compound; space group; case; functional; remark; result; experimental value
monoclinic AgP₃O₆; P2/m, monoclinic; -; GGA-PBEsol; -; volume 14.2 Å³ per atom; -
rhombohedral ordered Ga₀.₅In₀.₅Se; R3m, rhombohedral; -; vdW-DF-cx; -; density of states within about 0.2 eV of the Fermi level 0.090 states/eV per atom; -
phi-In₂Ag; I4/mcm, tetragonal; (110)-plane biaxial strain: -1.5%; r2SCAN+D4+SOC; -; volume 21.9 Å³ per atom; unstrained In2Ag (I4/mcm): volume 22.17 Å³/atom (diffraction)
monoclinic HgZn₅O₆; C2/m, monoclinic; -; SevenNet-l3i5 (machine-learned potential); without LO-TO splitting; highest zone-center phonon frequency 462 cm⁻¹; -
trigonal ordered MoS₀.₅SeTe₀.₅; P3m1, trigonal; using the Hf₂SSe₂Te cell parameters; HSE; -; net magnetic moment 0.67 μB per atom; -
Z phase (CrNbN); -; -; HSE; -; formation energy -0.53 eV per atom; -
orthorhombic Cu₂GeTe₃ (copper germanium telluride); Imm2, orthorhombic; uniaxial [001] strain of -2.25%, laterally clamped; GGA-PBEsol; without LO-TO splitting; highest zone-center phonon frequency 223 cm⁻¹; -
rhombohedral Ga₂In₅Sb₃As₄; R3m, rhombohedral; -; HSE; -; volume 29.6 Å³ per atom; -
monoclinic BiInSb₂O₆; Pc, monoclinic; -; SevenNet-l3i5 (machine-learned potential); -; bulk modulus 20 GPa; -
SnSi4C5; Imm2; -; HSE; -; theoretical band gap 1.69 eV; -
tetragonal CuAgPtHf; I-4m2, tetragonal; -; GGA-PBEsol; -; theoretical band gap 0.00 eV; -
karelianite (divanadium trioxide); -; (11-20)-plane biaxial strain: -2%; GGA-PBEsol; -; "lattice constant a 4.729 Å; lattice constant c 13.94 Å; density 5.419 g/cm³; mean distance to the nearest neighbour 1.925 Å; shortest distance from O to its first shell of neighbours 1.923 Å; longest distance from O to its first shell of neighbours 2.008 Å"; "unstrained V2O3 (corundum, R-3c): density 4.87 g/cm³ (given as specific gravity); unstrained V2O3 (karelianite, R-3c): a = 4.99, c = 13.98 Å"
monoclinic Cd₂CaCs₂Se₄; C2/m, monoclinic; (010)-plane biaxial strain: -3%; GGA-PBEsol; -; static dielectric constant 10.7; -
tetragonal RuCaBa₂Se₆; I4/m, tetragonal; -; mBEEF; -; net magnetic moment 0.00 μB per atom; -
rhombohedral MgGeO₃ (magnesium metagermanate); R32, rhombohedral; -; GGA-PBEsol; -; formation energy -2.21 eV per atom; MgGeO3 (phase not stated): formation enthalpy -1208.3 kJ/mol (298 K)
monoclinic InGaBAlSb₄; Pm, monoclinic; -; GGA-PBEsol; -; "density of states within about 0.2 eV of the Fermi level 0.057 states/eV per atom; shear modulus (Hill average) 29.77 GPa; Young's modulus (Hill average) 75.74 GPa; Poisson's ratio (Hill average) 0.272; Vickers hardness (empirical estimate) 4.495 GPa; longitudinal speed of sound in a polycrystal 4.192 km/s"; -